DFT results

Sn2TiHfO8 in P3m1 by MACE-MPA-0 (machine-learned potential) -> Γ-point frequency of the computational cell's topmost phonon branch 919.8 1/cm
ScSbSe2Te in R3m by HSE06 -> computed energy band gap 0.76 eV
ordered Si0.5Ge0.5 in Iba2, (100)-oriented surface, 10.2 Å film with H-terminated surfaces by r²SCAN -> ionization potential (IP) 4.25 eV
Si4C in Cm, neutral Si vacancy (site 8 of 8), 30-atom cell by optB88-vdW -> electronic density of states near the Fermi level (within about 0.4 eV) 0.212 states/eV per atom
ordered Sn0.25Ge0.75 in P3m1, (11-20)-oriented surface, 8.3 Å film with H-terminated surfaces by PBEsol+D3(BJ) -> computed lowest direct bandgap 1.247 eV
potassium tetrachloropalladate(II) in P4/mmm, strontium substituting for potassium, 1-in-8 replacement by MACE-MPA-0 (machine-learned potential) -> substitution energy -2.22 eV
ordered Sn0.75Ge0.25C, 2D slab by PBE -> average in-plane Young's modulus of the sheet 106.9 N/m
ZnCdSSe in P3m1, (11-20)-oriented surface, 8.2 Å thin film by HSE06@PBE -> computed energy band gap 2.79 eV; vs measured: Cd0.5Zn0.5S0.5Se0.5 (wurtzite, P63mc): band gap = 2.45 eV (film, 300 K, optical transmission)
In2Sc2YN5 in I4mm, (110)-oriented surface, 9.4 Å thin film by revTPSS -> E_vac − E_CBM 3.37 eV
Co2Fe in P-6m2 by PBEsol -> magnetization M 1.46 μB per atom
Mo3TiN2 in Imm2, (100)-oriented surface, 6.4 Å thin film by PBE -> electronic density of states near the Fermi level (within about 0.2 eV) 0.791 states/eV per atom
GaTlSeTe in R3m, 2D slab, layer count 4 by PBE+D3 (remark: doubtful) -> WF 4.81 eV
In2Sc4Y2CN7 in Cm, near configuration by PBE -> binding energy Eb of the defect pair (negative for attraction) -0.383 eV
YScGaN3 in P3m1, under -3% of biaxial strain in the (0001) plane by WC -> computed largest energy gap near the Fermi level 0.646 eV, computed gap between the highest occupied and lowest unoccupied levels 0.646 eV
AgLi, (001)-oriented slab, thickness ≈ 9 Å by PBEsol (remark: doubtful) -> electronic density of states near the Fermi level (within about 0.2 eV) 0.271 states/eV per atom
NiPdSi2 in Pmm2, (110)-oriented surface, 11.4 Å thin film by r²SCAN -> ⟨dNN⟩ 2.347 Å, film thickness measured between the outermost atomic centers 9.321 Å, shortest interatomic distance d_min 2.274 Å